Pt3Mg2O8 (R-3m), (0001) facet, film 9.7 angstroms in thickness
functional: PBE
remark: doubtful: it includes the strain energy of another functional's geometry
surface energy γ: 0.87 J m-2

In5As3Sb2 (Cm), neutral In vacancy (site 1 of 5), 30-atom cell, from the pure elements
functional: MACE-MPA-0+D3(BJ) (machine-learned potential)
energy of formation: 1.72 eV

GaAl4P5 (Imm2), (100) surface, 7.7 Å film
functional: PET-OMAD-S+D3(BJ) (machine-learned potential)
surface energy γ: 1.27 J m-2

SnTiBa2O6 (Amm2), V_Ba[0] center, 30-atom supercell, referenced to the pure elements
functional: PBEsol
energy of formation: 9.04 eV

Na3SbO4 (P2/c), N_O center (5-fold site), dopant: N, 6.25%
functional: r2SCAN
lattice constant a: 5.789 angstrom
unit cell dimension b: 6.589 angstrom
lattice parameter c: 5.436 angstrom
average nearest-neighbor distance at the doped site: 2.019 angstrom
relative change in volume per atom: 1.128 %

InSc5N6 (C2/m), (100) facet, film 9.6 angstroms in thickness
functional: r2SCAN
surface energy γ: 2.86 J m-2

La3In4I (I4/mcm)
functional: MACE-MPA-0 (machine-learned potential)
E_f: -0.73 eV atom⁻¹

TiZrHf2S8 (P2/m)
functional: MACE-MPA-0+D3(BJ) (machine-learned potential)
cell volume per atom: 21.2 A^3/atom

Si4GeC3 (P-43m), Ge_Si[0] center, 32-atom supercell, referenced to the pure elements
functional: BLYP
remark: doubtful: it includes the strain energy of another functional's geometry
energy of formation: 1.14 eV

PbSb2O6-type SrSb2O6 (P-31m), neutral Sb vacancy, 27-atom cell
functional: RPBE
M_tot per cell: 5 Bohr magnetons
maximum site-projected spin moment: 0.722 Bohr magnetons

MgZn4O5 (Cm)
functional: r2SCAN
lattice constant a: 10.69 angstrom
unit cell dimension b: 3.231 angstrom
lattice parameter c: 7.893 angstrom

hcp Pt (P63/mmc), (11-20) surface, 8.3 Å film
functional: PBE
WF: 5.29 eV
expt.: Pt (Fm-3m): work function 5.65 eV (photoelectric effect and contact potential difference)

Al5P2As3 (R3m), (11-20) facet, film 8.0 angstroms in thickness
functional: PBE+D3(BJ)
ionization potential (IP): 5.49 eV

α-quartz SiO2 (P3221), (0001) surface, 9.1 Å film
functional: r2SCAN
remark: doubtful: it includes the strain energy of another functional's geometry
surface energy γ: 2.57 J m-2
expt.: SiO2 (quartz, P3121): mean surface energy 0.78 J/m² (powder)

AsSbSTe2, V_S[0] center in a sheet, 35-atom simulation cell, biaxially strained in-plane by +1.5%, relative to the pure elements
functional: PBE+D3(BJ)
remark: doubtful: it includes the strain energy of another functional's geometry
energy of formation: 1.30 eV

CuPt-ordered GaAlAs2 (R3m), (11-20) facet, film 12.2 angstroms in thickness
functional: revPBE+D3(BJ)
ionization potential (IP): 5.05 eV

zinc-blende InP (F-43m)
functional: PBE
longitudinal sound velocity vl (polycrystalline): 4.742 km s⁻¹
isotropic aggregate VS: 2.633 km s⁻¹
elastic-constant Debye temperature TD: 293.7 K
expt.: longitudinal speed of sound 5.13 km/s (zincblende, 300 K), transverse speed of sound 3.08 km/s, Debye temperature 420 K (cubic, 300 K)

La2Si3N4O3 (P-421m), (100) surface, 7.8 Å film
functional: PBEsol
surface energy γ: 2.22 J m-2

L12 PdNi3
functional: PBE
remark: without LO-TO splitting
highest optical phonon frequency at Γ: 257 1/cm

BiSbI6, sheet
functional: HSEsol
EA: 4.04 eV

GaAgAuCo (P4mm), (110) facet, film 8.2 angstroms in thickness
functional: PBEsol
density of states N(E) averaged over approximately EF ± 0.2 eV: 0.781 states/eV per atom

In2PSb (R3m), Sb_i[0] center, 28 atoms/cell
functional: PBEsol
density of states N(E) averaged over approximately EF ± 0.4 eV: 0.140 states/eV per atom

MgSr2B2O6 (C2/m), (100) facet, film 7.9 angstroms in thickness
functional: PBEsol
ionization potential (IP): 4.46 eV

Al5PAs3Sb (R3m), (11-20) facet, film 4.0 angstroms in thickness
functional: LDA
average nearest-neighbor distance: 2.382 angstrom
slab thickness d between the centres of the outermost atoms: 3.051 angstrom
minimum distance between any two atoms: 2.282 angstrom

Ti2CN (P4/mmm), (110) facet, film 8.6 angstroms in thickness
functional: r2SCAN
surface energy γ: 1.56 J m-2

SnGe2O6 (C2)
functional: PBEsol
enthalpy of mixing ΔH_mix from the P3221 end members GeO2 and SnO2: -6.860 meV/atom

GaIn (Pm-3m), Al_Ga center, 1 in every 16 substituted
functional: PBEsol
lattice constant a: 3.529 angstrom
average of the 8 shortest interatomic distances from the doping site: 3.041 angstrom
relative change in volume per atom: -0.140 %

Cu2ClI (Pmc21)
functional: PBE+D3(BJ)
harmonic mean of the directional hole effective masses: 0.562 m0

diamond cubic Si (Fd-3m), (111) facet, d_slab = 18.8 Å, hydrogen termination
functional: HSE06@PBE
calculated band gap: 1.44 eV
expt.: bulk Si (diamond, Fd-3m): band gap 1.11 eV (298 K)

TiZrN2 (R-3m), Pb_Zr center, dopant: Pb, 25%
functional: LDA
lattice constant a: 3.120 angstrom
lattice parameter c: 15.51 angstrom
average of the 6 shortest interatomic distances from the doping site: 2.392 angstrom
relative change in volume per atom: 5.339 %

Pd2Pt2GeSi (Pmmm), V_Pt[0] center, 24 atoms/cell
functional: PBEsol
density of states N(E) averaged over approximately EF ± 0.4 eV: 0.333 states/eV per atom

PtS (P42/mmc), (101) surface, 18.3 Å film
functional: PBE
average nearest-neighbor distance: 2.308 angstrom
slab thickness d between the centres of the outermost atoms: 16.63 angstrom
minimum distance between any two atoms: 2.245 angstrom